Computed values

Formula, Space group, System, Functional, Remark, Result, lab value
Zr2VCo2Cu, P21/m, -, PET-OMat-S (machine-learned potential), -, ΔEf -0.2 eV atom⁻¹, -
Ga7P4Sb3, R3m, +1.5% biaxial strain parallel to (11-20), PBEsol, -, volume per atom 24 Å^3/atom, -
PbBF5, Pmn21, -, MGGAC, doubtful, me* 1.76 mₑ, -
tetrataenite (NiFe), -, "+1.12% shear, axes [001] and [100]", EAM (force field), -, energy difference ΔE with respect to the unstrained lattice 1.338 meV/atom; tangential stress 3.703 GPa, -
Mg4Pd3Cu, Fmmm, -, PBEsol, -, volume per atom 15 Å^3/atom, -
NbRu2CoAl2, Pmma, -, r²SCAN, -, a 4.237 Å; b 3.068 Å; c 12.62 Å; crystal density 8.257 g cm⁻³; avg. NN distance rNN 2.525 Å, -
PdSn3, Pmmn, -, PET-OMat-S (machine-learned potential), doubtful: it relaxed to a cell whose proportions differ from the given one's by over 8%, volume per atom 24 Å^3/atom, PdSn3 (Cmce): volume = 22.60 Å³/atom (diffraction)
VCu6In, P4/mmm, -, PBEsol, not the ground state, ΔEf 0.1 eV atom⁻¹, -